{"formula": "Heusler TiCo2Al", "sg": "Fm-3m", "case": "Pt substituting for Co, 1 in 16", "xc": "DFT-r2SCAN", "substitution energy [eV]": -1.20}
{"formula": "MgZr2Pt(110)", "sg": "#99", "case": "9.4 Å thin film", "xc": "DFT-PBEsol", "work function [eV]": 3.89}
{"formula": "GeS2", "sg": "#14", "xc": "rVV10", "hole effective mass (harmonic mean over directions) [m0]": 0.669, "Hill-averaged shear modulus GH [GPa]": 8.93, "modulus of elasticity (Hill average) [GPa]": 23.08, "Voigt-Reuss-Hill Poisson ratio ν_VRH": 0.293, "experiment": "GeS2 (amorphous): shear modulus = 6.06 GPa (glass, listed for glass transition range), Young's modulus = 20 GPa"}
{"formula": "BaGeP2(110)", "sg": "#122", "case": "20.3 Å thin film", "xc": "DFT-HSE06", "theoretical E_gap [eV]": 1.34}
{"formula": "Sr3RuC4(010)", "sg": "#12", "case": "9.4 Å thin film", "xc": "MS-PBEl", "remark": "doubtful: it includes the strain energy of another functional's geometry", "surface formation energy [J/m²]": 1.08}
{"formula": "Cu2STe", "sg": "#122", "xc": "BEEF-vdW", "theoretical E_gap [eV]": 0.00}
{"formula": "Mg4Au3Ga", "sg": "#123", "case": "neutral Au-on-Ga antisite defect (Au_Ga), 32-atom simulation cell", "xc": "DFT-r2SCAN", "average outward displacement of the defect's nearest neighbors [Å]": -0.025, "greatest distance moved by any host atom [Å]": 0.090}
{"formula": "VPt3Zn2", "case": "(110) slab, thickness ≈ 8 Å, indexed as {110} in the underlying tetragonal cell, Pd substituted for the outermost Pt", "xc": "DFT-r2SCAN", "average DOS within approximately ±0.2 eV of the Fermi level [states/eV per atom]": 0.506}
{"formula": "La3Bi2Se(10-10)", "sg": "#164", "case": "7.8 Å thin film", "xc": "DFT-r2SCAN", "work function [eV]": 2.76}
{"formula": "Ir4CuAl5", "sg": "#123", "case": "Au at the Cu position (Au_Cu), 1/4 substitution", "xc": "DFT-PBEsol", "average DOS within approximately ±0.4 eV of the Fermi level [states/eV per atom]": 0.244}
{"formula": "Ru2Ir(10-10)", "sg": "#164", "case": "4.7 Å thin film", "xc": "DFT (LDA)", "surface formation energy [J/m²]": 3.54}
{"formula": "BaCuBi(110)", "sg": "#109", "case": "6.6 Å thin film", "xc": "DFT-HSE06", "theoretical minimum direct energy gap [eV]": 1.010}
{"formula": "MoRh3Al2(110)", "sg": "#123", "case": "8.1 Å thin film", "xc": "DFT (LDA)", "remark": "doubtful: it includes the strain energy of another functional's geometry", "surface formation energy [J/m²]": 2.59}
{"formula": "CuCNS", "sg": "P63mc", "case": "Li substituting for Cu, 1 in 8", "xc": "DFT-HSE06", "theoretical largest eigenvalue gap in the neighborhood of the Fermi level [eV]": 3.372, "theoretical highest occupied to lowest unoccupied eigenvalue gap [eV]": 3.372, "experiment": "undoped CuCNS (P63mc): band gap = 3.6 eV"}
{"formula": "PtIn2", "sg": "Fm-3m", "case": "Rh substituting for In, 1 in 16", "xc": "DFT-r2SCAN", "remark": "doubtful", "average DOS within approximately ±0.4 eV of the Fermi level [states/eV per atom]": 0.339}
{"formula": "BaCaZn", "sg": "#129", "case": "Ag at the Zn position (Ag_Zn), 1/8 substitution", "xc": "DFT-r2SCAN", "substitution energy [eV]": -0.07}
{"formula": "Y4TeSSe4", "sg": "#8", "xc": "DFT-r2SCAN", "remark": "doubtful: two programs disagree under PBEsol", "hole effective mass (harmonic mean over directions) [m0]": 0.652}
{"formula": "CoIr2Ni3GeSi5", "sg": "#25", "xc": "MACE-MPA-0 (machine-learned potential)", "Hill-averaged shear modulus GH [GPa]": 63.19, "modulus of elasticity (Hill average) [GPa]": 168.8, "maximum zone-centre vibrational frequency of the computational cell [cm⁻¹]": 341.8, "Voigt-Reuss-Hill Poisson ratio ν_VRH": 0.335, "aggregate compressional wave velocity VP [km s⁻¹]": 5.269, "vt (polycrystal) [km s⁻¹]": 2.623}
{"formula": "NaLaS2O8", "sg": "P-1", "case": "Eu substituting for La, 1 in 4", "xc": "DFT-HSE06", "theoretical largest eigenvalue gap in the neighborhood of the Fermi level [eV]": 3.823, "theoretical highest occupied to lowest unoccupied eigenvalue gap [eV]": 2.350, "net magnetic moment of the simulation cell (spin only) [Bohr magnetons]": 6, "largest local spin magnetic moment μ_spin [Bohr magnetons]": 5.992}
{"formula": "high-pressure clinoenstatite (MgSiO3)", "sg": "#15", "case": "Pb at the Si position (Pb_Si), doped with 25% lead", "xc": "DFT-HSE06", "cell length a [Å]": 9.661, "lattice constant b [Å]": 9.071, "c lattice constant [Å]": 5.157, "average bond length at the dopant site (4 nearest neighbors) [Å]": 2.034, "per-atom volume change ΔV/V0 [%]": 7.951}
{"formula": "AgHg2AlS4", "sg": "I-42m", "case": "Cd substituting for Ag, 1 in 5", "xc": "DFT-PBEsol", "substitution energy [eV]": -0.21}
{"formula": "NaSrGaF6", "sg": "#149", "case": "neutral F-site vacancy (V_F), relative to the pure elements, supercell of 27 atoms", "xc": "SevenNet-0+D3(BJ) (machine-learned potential)", "defect formation energy [eV]": 5.16}
{"formula": "La5Ag2In", "sg": "#140", "xc": "r2SCAN+D4", "average DOS within approximately ±0.4 eV of the Fermi level [states/eV per atom]": 1.204}
{"formula": "FeSi", "case": "(110) film, about 14 Å thick", "xc": "HISS", "average DOS within approximately ±0.2 eV of the Fermi level [states/eV per atom]": 0.172}